Calculated properties

When InGa2 (I4/mmm) is calculated with HSE12s, the electronic DOS in a window of about ±0.2 eV centered on the Fermi energy is 0.373 states/eV per atom and the Fermi velocity averaged over the Fermi surface is 14.84 10⁵ m/s.

We ran GGA-PBEsol on Ir4Au5 (I4/mmm) (on the lattice of Ir4Pd5) and found that its electronic DOS in a window of about ±0.2 eV centered on the Fermi energy is 0.709 states/eV per atom.

We ran r²SCAN on Bi3Sb2Te2 (C2/m) and found that its electronic DOS in a window of about ±0.2 eV centered on the Fermi energy is 0.283 states/eV per atom.

We ran PBEsol+SOC on MnNiGe (P6_3/mmc) and found that its electronic DOS in a window of about ±0.2 eV centered on the Fermi energy is 0.666 states/eV per atom, its maximum site-projected spin moment is 2.585 μ_B and its largest orbital moment magnitude on any atom is 0.012 μ_B.

We ran LDA (VWN) on WPd6Ga (P4/mmm) (+2% biaxial strain in the (100) plane) and found that its electronic DOS in a window of about ±0.2 eV centered on the Fermi energy is 0.716 states/eV per atom.

We ran mBEEF on AuAg2Te2 (C2/m) (+2.4% biaxial strain in the (010) plane) and found that its electronic DOS in a window of about ±0.2 eV centered on the Fermi energy is 0.254 states/eV per atom.

When Ba2CaAu (Pmmn) is calculated with DFT-LDA, the electronic DOS in a window of about ±0.2 eV centered on the Fermi energy is 1.171 states/eV per atom.

We ran BEEF-vdW on Ir3Pt4 (Imm2) and found that its electronic DOS in a window of about ±0.2 eV centered on the Fermi energy is 1.458 states/eV per atom.

When CaMnO2 (P4/mmm) (on the lattice of CaFeO2) is calculated with GGA-PBEsol, the electronic DOS in a window of about ±0.2 eV centered on the Fermi energy is 0.283 states/eV per atom, the Fermi velocity averaged over the Fermi surface is 2.529 10⁵ m/s, the spin polarisation of the electronic states near the Fermi level is -65.86 % and the maximum site-projected spin moment is 2.993 μ_B.

When Tl2IrBr5 (P4/mmm) is calculated with WC (remark: doubtful), the electronic DOS in a window of about ±0.2 eV centered on the Fermi energy is 0.703 states/eV per atom.

We ran r²SCAN on Zr3O (P6322) (at 15 GPa) and found that its electronic DOS in a window of about ±0.2 eV centered on the Fermi energy is 0.552 states/eV per atom.

When HfTiNi2Si2 (Amm2) (+3% biaxial strain in the (001) plane) is calculated with r²SCAN (remark: doubtful: the average over energy may be far from the value at the Fermi level itself, and can even change the other way), the electronic DOS in a window of about ±0.2 eV centered on the Fermi energy is 0.588 states/eV per atom.

We ran GGA-PBEsol on B2 RhIn (+1.5% biaxial strain in the (001) plane) and found that its electronic DOS in a window of about ±0.2 eV centered on the Fermi energy is 0.523 states/eV per atom, its Fermi velocity averaged over the Fermi surface is 4.186 10⁵ m/s, its energy difference ΔE with respect to the unstrained lattice is 0.647 meV atom⁻¹ and its average in-plane normal stress (+ tensile, − compressive) is 1.762 GPa.

We ran HSE12s on La2Ru3CoZn4 (P-4m2) and found that its electronic DOS in a window of about ±0.2 eV centered on the Fermi energy is 0.333 states/eV per atom and its maximum site-projected spin moment is 2.236 μ_B.

We ran r²SCAN on NbRuFeIn (F-43m) (+3% biaxial strain in the (001) plane) and found that its electronic DOS in a window of about ±0.2 eV centered on the Fermi energy is 0.180 states/eV per atom, its Fermi velocity averaged over the Fermi surface is 1.479 10⁵ m/s, its energy difference ΔE with respect to the unstrained lattice is 30.30 meV atom⁻¹ and its average in-plane normal stress (+ tensile, − compressive) is 10.40 GPa.

When TiPt2S2Se4 (P3m1) (at 1.5 GPa) is calculated with rev-vdW-DF2, the electronic DOS in a window of about ±0.2 eV centered on the Fermi energy is 0.269 states/eV per atom.

When Mo3SSe3Te2 (Cm) is calculated with rev-vdW-DF2, the electronic DOS in a window of about ±0.2 eV centered on the Fermi energy is 0.559 states/eV per atom.

We ran HSE06+D3(BJ) on 3R-Ta2CS2 (R-3m) and found that its electronic DOS in a window of about ±0.2 eV centered on the Fermi energy is 0.233 states/eV per atom.

When Tl2MgH4 (I4/mmm) is calculated with TASK, the electronic DOS in a window of about ±0.2 eV centered on the Fermi energy is 0.015 states/eV per atom.

We ran DFT-LDA on MoCo2Ti (P4/mmm) (at 10 GPa) and found that its electronic DOS in a window of about ±0.2 eV centered on the Fermi energy is 1.141 states/eV per atom and its Fermi velocity averaged over the Fermi surface is 3.523 10⁵ m/s.

We ran WC on D019 Fe3Ge (P63/mmc) and found that its electronic DOS in a window of about ±0.2 eV centered on the Fermi energy is 0.639 states/eV per atom, its spin polarisation of the electronic states near the Fermi level is -24.33 % and its maximum site-projected spin moment is 2.204 μ_B. In experiments on it, the ordered moment is 2 μB (hexagonal kagome, Mn3Sn type, for Fe).

We ran GGA-PBEsol on Ge3Si6C (R3m) (+2% biaxial strain in the (0001) plane) and found that its electronic DOS in a window of about ±0.2 eV centered on the Fermi energy is 0.077 states/eV per atom, its energy difference ΔE with respect to the unstrained lattice is 8.637 meV atom⁻¹ and its average in-plane normal stress (+ tensile, − compressive) is 3.696 GPa.

When In2S2Te (Immm) is calculated with v2-sregTM, the electronic DOS in a window of about ±0.2 eV centered on the Fermi energy is 0.213 states/eV per atom.

When AlSb (R-3m) (at 2 GPa) is calculated with TPSS, the electronic DOS in a window of about ±0.2 eV centered on the Fermi energy is 0.517 states/eV per atom and the Fermi velocity averaged over the Fermi surface is 13.83 10⁵ m/s.